Computed values

## Al2InN3 [P3m1, no. 156], (11-20) surface plane, 9.8 Å thick layer
PBE0@PBE results
electron affinity (EA): 3.54 eV

## Bi2Te2Se [R3m, no. 160]
PBE+D3(BJ) results
a: 4.309 Å
unit cell dimension c: 29.52 Å
ρ: 7.895 g/cm3
average nearest-neighbor distance: 3.023 Å
avg. interlayer spacing: 9.840 Å
experiment: Bi2Te2Se (kawazulite, R-3m): density 8.08 g/cm³ (calculated from X-ray cell)

## Ta2PbLi2O7 [I4/mmm, no. 139], Zn substituting for Li, 1 out of 4
PBE results
remark: doubtful: it includes the strain energy of another functional's geometry
ΔE_sub: 2.75 eV

## cubic Laves phase Al2Ca, neutral Al vacancy defect, Al-rich environment, 24 atoms per supercell
PBEsol results
E_f: 1.52 eV

## PbSnGe2 [P3m1, no. 156], (11-20) surface plane, 8.9 Å thick layer
PBE+D3 results
valence band maximum below the vacuum level: 4.51 eV

## ZnPbSeTe [R3m, no. 160], neutral Te antisite on the Pb site, 28-atom cell, μi = μi(pure element)
PET-MAD-S 1.6+D3(BJ) (machine-learned potential) results
E_f: 1.63 eV

## AlIn3PAs3 [P3m1, no. 156], neutral In vacancy defect (site 1 of 3), 32-atom supercell
PBE+D3(BJ) results
remark: doubtful
total spin moment ms of the cell: 0.921 μB

## CdCl2 [P-4m2, no. 115], atomically thin sheet, 3-layer
PBE+D3(BJ) results
electron affinity (EA): 4.63 eV

## Zn4TeS3 [P-43m, no. 215]
MACE-MPA-0+D3(BJ) (machine-learned potential) results
alloy formation enthalpy from the F-43m parent compounds ZnTe and ZnS: 63.42 meV/atom

## ReHfSi [P-62m, no. 189], (10-10) surface plane, 12.0 Å thick layer
r2SCAN results
E_vac − EF: 4.26 eV

## InS [Pnnm, no. 58], Pb substituting for In, 6.25% Pb-doped
r2SCAN results
a: 4.562 Å
b lattice parameter: 10.86 Å
unit cell dimension c: 3.981 Å
average distance from the dopant site to its 4 nearest neighbors: 2.790 Å
change in cell volume per atom: -0.831 %

## SnHf2S6 [C2/m, no. 12]
SevenNet-0+D3(BJ) (machine-learned potential) results
GH: 22.34 GPa
Young's modulus (Voigt–Reuss–Hill average): 56.77 GPa
isotropic Poisson ratio (VRH): 0.271

## Cs2Rb2Cl3Br [Pmm2], neutral Cl vacancy (next to 2 Br, 4 Cl, 4 Cs and 4 Rb), under +0.8% of biaxial strain in the (100) plane ({110} on the underlying tetragonal axes), 32-atom cell
PBE results
total spin moment ms of the cell: 1 μB
maximum site-projected spin moment: 0.019 μB

## Cs2PdI6 [I4/mmm], (100) surface, 4.6 Å film
r2SCAN results
electron affinity (EA): 4.85 eV

## Hf2SnBaO6 [P4/mmm, no. 123]
r2SCAN results
average volume per atom: 14.1 Å3/atom

## Te2Se [P1, no. 1], Sb substituting for Te, 1 out of 18
PBE results
a: 4.494 Å
b lattice parameter: 4.386 Å
unit cell dimension c: 5.680 Å
average distance from the dopant site to its 2 nearest neighbors: 2.789 Å
change in cell volume per atom: -1.786 %

## WO2Cl2 [Pmc21], sheet, 2 layers
HSE06@PBE results
valence band maximum below the vacuum level: 8.97 eV

## InMo6As [Pm-3, no. 200], neutral In vacancy defect, 32-atom cell, μi = μi(pure element)
PBE results
E_f: 1.33 eV

## Mo2TiHf5N4 [C2, no. 5]
r2SCAN results
ρ: 11.51 g/cm3
average nearest-neighbor distance: 2.109 Å
a: 6.189 Å
b lattice parameter: 8.955 Å
unit cell dimension c: 6.188 Å
lattice angle β of the conventional cell: 91.27 degrees

## AlGa2B3N6 [Cm], (010) surface, 4.3 Å film
r2SCAN results
average nearest-neighbor distance: 1.579 Å
film thickness (nucleus to nucleus): 3.061 Å
shortest interatomic distance: 1.441 Å

## MgCdZn2O4 [Cm], Fe substituting for Zn (site 2 of 2), 1 in 8
PBEsol results
remark: doubtful: it includes the strain energy of another functional's geometry
ΔE_sub: 1.17 eV

## NaSbTe2 [P3m1, no. 156], (11-20) surface plane, 15.6 Å thick layer
optB86b-vdW results
remark: doubtful: the cells may differ in a second way, such as a distortion that only some of them made, so their differences needn't come from the stated change
valence band maximum below the vacuum level: 5.20 eV

## Mg2ZnO3 [Immm], (010) surface, 6.3 Å film
PBEsol results
surface energy σ: 0.93 J m⁻²

## t-HfO2
SevenNet-0 (machine-learned potential) results
average volume per atom: 11.3 Å3/atom
experiment: HfO2 (P21/c): volume 11.53 Å³/atom (diffraction)